r²SCAN predicts that PtPb2F8 [#12] has an atomic volume of 16 Å3/atom.
r²SCAN predicts that Pt5IrFe6 [#71] has an atomic volume of 14 Å3/atom.
r2SCAN+U gives TiRbF4 [#127] an atomic volume of 16 Å3/atom.
r²SCAN predicts that La2Cu2O2TeS [P4mm] has an atomic volume of 19 Å3/atom.
r2SCAN+U predicts that Yb2Be2NiSi2O10 [P21/c] has an atomic volume of 10 Å3/atom.
r2SCAN+rVV10 predicts that SnCs2P2Se6 [#14] has an atomic volume of 33 Å3/atom. As measured, it has a volume of 32.97 Å³/atom (293 K, diffraction).
r²SCAN predicts that TiVWIr [F-43m] has an atomic volume of 15 Å3/atom.
r²SCAN predicts that Pt3Ir2La8 [#12] has an atomic volume of 33 Å3/atom.
r²SCAN predicts that Ag2YSb2 [#63] has an atomic volume of 23 Å3/atom.
r²SCAN predicts that Mn2Pd3Pt4 [C2/m] has an atomic volume of 15 Å3/atom.
r²SCAN predicts that Ru4NiTi5 [#123] has an atomic volume of 14 Å3/atom.
r2SCAN+rVV10 gives IrFe3Sr4Si4 [#6] an atomic volume of 24 Å3/atom.
r²SCAN gives GaRhRu2Sc4 [#166] an atomic volume of 17 Å3/atom.
r2SCAN+rVV10 gives TiK2PoS2 [#63] an atomic volume of 29 Å3/atom.
r²SCAN gives Ca3La3Ni4 [Amm2] an atomic volume of 25 Å3/atom.
r²SCAN gives Ga2Pt2Pd [#166] an atomic volume of 15 Å3/atom.
r2SCAN+rVV10 gives C14H11N3O4 [P21] an atomic volume of 9 Å3/atom.
r²SCAN predicts that Ga2RuY [#62] has an atomic volume of 18 Å3/atom.
r2SCAN+rVV10 predicts that NbFr3TeS3 [#160] has an atomic volume of 40 Å3/atom.
r2SCAN+rVV10 predicts that NaErMgCl6 [P-31c] has an atomic volume of 25 Å3/atom.
r²SCAN predicts that Zr2MgSc9 [#123] has an atomic volume of 24 Å3/atom.
r²SCAN gives BiYO3 [#12] an atomic volume of 16 Å3/atom.
r²SCAN predicts that InPd4Mg3 [#139] has an atomic volume of 16 Å3/atom.
r²SCAN predicts that Pt3Ti2Si4 [#64] has an atomic volume of 15 Å3/atom.
r²SCAN gives In3Ir2 [#164] an atomic volume of 19 Å3/atom.
r²SCAN gives BiCu2AlS4 [I-42m] an atomic volume of 21 Å3/atom.
r²SCAN gives Ni2CoV [#119] an atomic volume of 11 Å3/atom.
r²SCAN predicts that ScEuLi2F8 [#82] has an atomic volume of 11 Å3/atom.
r²SCAN gives Y3Ga2Al [Pnma] an atomic volume of 24 Å3/atom.
r²SCAN gives GaSc2S4 [#227] an atomic volume of 20 Å3/atom.
r²SCAN gives TlBa7B6O18 [#148] an atomic volume of 15 Å3/atom.
r2SCAN+rVV10 predicts that CuLaCaTeSe2 [#63] has an atomic volume of 27 Å3/atom.